DFT results

- rock salt NaI: DFT (r2SCAN) incompressibility 17 GPa; vs observed: bulk modulus = 15.1 GPa (piston volume)
- ScRh<sub>3</sub> (Pm-3m, No. 221): rVV10 lattice constant a 3.956 Å; vs observed: a = 3.903 Å (polycrystal)
- santarosaite (copper(II) metaborate): RPBE lattice constant a 11.693 Å, c 5.749 Å; vs observed: a = 11.506, c = 5.644 Å (tetragonal)
- zinc blende CuCl (F-43m, No. 216): r2SCAN+rVV10 C<sub>33</sub> 67.1 GPa, C<sub>44</sub> 11.2 GPa, C<sub>66</sub> 11.2 GPa; vs observed: C44 = 13.6 GPa (cubic, single crystal, 298 K)
- half-Heusler ZrNiSn: DFT (PBE) formation enthalpy -0.70 eV atom⁻¹
- Tl-2212 (Tl<sub>2</sub>Ba<sub>2</sub>CaCu<sub>2</sub>O<sub>8</sub>): r2SCAN+D4 spin magnetic moment of Cu 0.43 μB
- Ti<sub>2</sub>SnC MAX phase (P6<sub>3</sub>/mmc, No. 194): PET-MAD, Reuss's bound at 300 K, on a structure that the potential relaxed and DFT didn't incompressibility 113 GPa; vs observed: bulk modulus = 152 GPa (211 MAX phase, hexagonal, powder, 300 K, high-pressure synchrotron XRD in DAC)
- CoFe2O4 (Imma): revPBE+D3 (remark: D3 may have made this false) effective isotropic shear modulus μ 56.2 GPa, polycrystalline elastic modulus E 152 GPa, ν<sub>iso</sub> 0.353; vs observed: CoFe2O4 (Fd-3m): Poisson's ratio = 0.307 (polycrystal, 95% dense, ultrasonic longitudinal and transverse speeds)
- Ba2ZrS4 (I4/mmm): BLYP mean atomic volume 29.6 Å^3/atom
- Y<sub>2</sub>Mo<sub>4</sub>O<sub>15</sub> (P2<sub>1</sub>/c, No. 14): B3LYP lattice constant a 7.079 Å, unit cell dimension b 9.641 Å, c 10.737 Å, angle β between lattice vectors a and c 104.57 degrees; vs observed: a = 6.811, b = 9.583, c = 10.512 Å (monoclinic, single crystal, 293 K, single-crystal X-ray diffraction, on the paper's own axes)
- orthorhombic LaFeO3 (Pnma): PBE+U formation enthalpy -2.76 eV atom⁻¹; vs observed: formation enthalpy = -1351 kJ/mol (compiled experimental thermochemistry)
- ZrCl<sub>3</sub> (P6<sub>3</sub>/mcm, No. 193): r2SCANh mean atomic volume 28.5 Å^3/atom; vs observed: ZrCl3 (C2/m): volume = 40.84 Å³/atom (diffraction)